Computed values

DFT-r2SCAN gives tetragonal NiAg6 in I4/mmm an atomic volume of 16.2 A^3/atom.

DFT-PBEsol gives orthorhombic Cu2ZnPbS4 in Ama2 an atomic volume of 20.0 A^3/atom.

DFT-PBEsol gives rhombohedral Ba3W2O9 in R-3m (at 6 GPa) an atomic volume of 13.3 A^3/atom. Experiment gives Ba3W2O9 (R-3c) at ambient pressure a volume of 14.80 Å³/atom (diffraction).

DFT-r2SCAN gives hexagonal CoNiAg2 in P-6m2 an atomic volume of 14.2 A^3/atom.

MACE-MPA-0 (machine-learned potential) predicts that antifluorite Li2S in Fm-3m has an atomic volume of 15.7 A^3/atom. In experiments on Li2S (Fm-3m), the volume is 15.62 Å³/atom (diffraction).

EAM (force field) predicts that orthorhombic Co2PtNi in Amm2 (-3% biaxial strain in the (100) plane) has an atomic volume of 11.2 A^3/atom.

PET-MAD-S 1.6 (machine-learned potential) predicts that Sn6Ge5C in P3m1 has an atomic volume of 26.7 A^3/atom.

MS0 gives tetragonal TlNa2AgO2 in I4/mmm an atomic volume of 16.7 A^3/atom.